In the lab, unstrained Zn2NCl (Pna21) shows a band gap of 3.21 eV.
Task: estimate the GGA-PBE result for Zn2NCl (P3m1) (+3% biaxial strain in the (0001) plane) (remark: doubtful: the gap is so narrow that the bands may be crossed or inverted).
Answer: computed smallest valence-to-conduction band gap at the same k-point 0.066 eV

Task: estimate the r²SCAN result for trigonal La<sub>2</sub>O<sub>2</sub>Se (P-3m1, no. 164) (biaxially strained by +1% in the (10-10) plane, cell otherwise fixed).
Answer: hole effective mass m<sub>h</sub>* harmonically averaged over directions 1.005 mₑ, energy difference ΔE with respect to the unstrained lattice 2.634 meV/atom and ⟨σ<sub>∥</sub>⟩ (tension positive) 2.155 GPa

Task: estimate the GGA-PBEsol result for trigonal MoNbN<sub>2</sub> (P3m1, no. 156).
Answer: density of states within about 0.2 eV of the Fermi energy 0.608 states/eV per atom

Q: What does GGA-PBE give for LaTiO2S (P4/mmm) (at 2 GPa)?
A: The ΔV/V is -1.501 %.

Q: What does revPBE give for tetragonal Ti<sub>2</sub>SrPbO<sub>6</sub> (P4/mmm, no. 123)?
A: The hole effective mass m<sub>h</sub>* harmonically averaged over directions is 0.520 mₑ.

Q: What does GFN1-xTB (tight binding) give for a two-dimensional structure of PtZrS<sub>4</sub> (uniaxial strain of -2% in the sheet plane, transverse to the shortest primitive vector) (remark: without LO-TO splitting)?
A: The ω<sub>max</sub>(Γ) is 318 1/cm.

Q: What does GGA-PBE give for tetragonal TiSiO<sub>4</sub> (I4<sub>1</sub>md, no. 109) (biaxially strained by +1.5% in the (100) plane, cell otherwise fixed)?
A: The average electron effective mass is 2.07 mₑ.

In the lab, Co5La (P6/mmm) shows a volume of 14.96 Å³/atom (diffraction).
Q: What does LAK give for CaCu5-type Co<sub>5</sub>La (P6/mmm, no. 191)?
A: The volume per atom is 15.9 A^3/atom.

Task: estimate the GGA-PBEsol result for rhombohedral Cr<sub>3</sub>Li<sub>2</sub>SO<sub>8</sub> (R-3m, no. 166).
Answer: volume per atom 9.8 A^3/atom

Q: What does r²SCAN give for monoclinic BaSb<sub>2</sub> (P2<sub>1</sub>/m, no. 11) (remark: doubtful: it includes the strain energy of another functional's geometry)?
A: The heat of formation is -0.85 eV/atom.

Q: What does GGA-PBEsol give for a two-dimensional structure of Ga<sub>2</sub>Te<sub>2</sub>ClI (remark: doubtful)?
A: The conduction band minimum below the vacuum level is 4.35 eV.

Task: estimate the GGA-PBEsol result for orthorhombic SnZr<sub>3</sub>O<sub>8</sub> (Immm, no. 71) (remark: without LO-TO splitting).
Answer: ω<sub>max</sub>(Γ) 758 1/cm

As measured, BiPO4 (P21/m) has a density of 6.323 g/cm³.
Q: What does GGA-PBE give for BiPO4 (I41/amd)?
A: The crystal density is 6.208 g/cm3, the ⟨d<sub>NN</sub>⟩ is 1.712 Å, the lattice parameter a is 7.224 Å, the length of lattice vector c is 6.231 Å and the average Bi-site bond length (8 nearest neighbors) is 2.464 Å.

Task: estimate the rSCAN result for cubic ZrRbCsCl<sub>6</sub> (F-43m, no. 216) (remark: doubtful).
Answer: hole effective mass m<sub>h</sub>* harmonically averaged over directions 1.732 mₑ

Task: estimate the SevenNet-l3i5 (machine-learned potential) result for CaBaZr2O6 (#38).
Answer: volume per atom 14.9 A^3/atom

Experiment gives GeS (Pnma) at ambient pressure a volume of 20.48 Å³/atom (diffraction).
Q: What does MACE-MPA-0 (machine-learned potential) give for α-GeS (Pnma) (at 2 GPa)?
A: The volume per atom is 20.6 A^3/atom.

Q: What does SevenNet-l3i5 (machine-learned potential) give for hexagonal Ru<sub>3</sub>Mo (P6<sub>3</sub>/mmc, no. 194) (ε<sub>biax</sub> = +1.5% in the (0001) plane)?
A: The volume per atom is 14.6 A^3/atom.

Task: estimate the GGA-PBE result for hcp Re (P63/mmc) (+1.6% uniaxial strain along [1-100], other dimensions held) (remark: without LO-TO splitting).
Answer: ω<sub>max</sub>(Γ) 112 1/cm

Task: estimate the LDA result for cubic ordered InSe<sub>0.75</sub>S<sub>0.25</sub> (Pm-3m, no. 221).
Answer: lowest zone-center optical phonon frequency (negative if imaginary) 36.82 1/cm

Task: estimate the GGA-PBEsol result for hexagonal AlGaSc<sub>2</sub>O<sub>6</sub> (P-6m2, no. 187) (ε<sub>biax</sub> = -2.4% in the (0001) plane).
Answer: computed band gap 3.28 eV

Task: estimate the r²SCAN result for ε-TiH2 (I4/mmm).
Answer: density of states within about 0.2 eV of the Fermi energy 0.346 states/eV per atom and average electron speed at the Fermi level 2.524 10⁵ m/s

Task: estimate the PET-OMat-S+D3(BJ) (machine-learned potential) result for monoclinic Na<sub>4</sub>SiCS<sub>6</sub> (C2, no. 5) (remark: without LO-TO splitting).
Answer: ω<sub>max</sub>(Γ) 897 1/cm

Task: estimate the r²SCAN result for Nb<sub>2</sub>CSb MAX phase.
Answer: lowest zone-center optical phonon frequency (negative if imaginary) 87.14 1/cm

Task: estimate the GGA-PBE result for monoclinic Hf<sub>3</sub>SiO<sub>8</sub> (C2/m, no. 12).
Answer: minimum first-shell distance around O 1.828 Å and longest O–X distance (X = first-shell neighbor) 2.111 Å